| compound | space group | system | experimental value | functional | V/N [Å³ per atom] |
|---|---|---|---|---|---|
| ordered InP$_{0.5}$As$_{0.5}$ | No. 160 | +1.2% equibiaxial strain in (11-20) | - | MACE-MPA-0 (machine-learned potential) | 28.5 |
| Li$_4$SnO$_4$ | No. 87 | - | - | PBEsol | 11.1 |
| ordered Hf$_{0.75}$Zr$_{0.25}$N | No. 12 | ε_[010] = -1.5%, uniaxial | - | r2SCAN | 11.6 |
| Cd3HgS4 | P3m1 | +2% uniaxial strain along [11-20] | - | PBEsol | 25.1 |
| zirconium silicon sulfide | No. 129 | - | volume 16.95 Å³/atom (diffraction) | PBE | 17.1 |
| CoNiAl$_2$ | No. 123 | under 6 GPa | - | EAM (force field) | 11.2 |
| Cu$_2$WS$_2$Se$_2$ | No. 42 | ε_[010] = -0.8%, uniaxial | - | PBE+D3(BJ) | 21.6 |
| WReS$_4$ | No. 187 | - | - | rev-vdW-DF2 | 17.8 |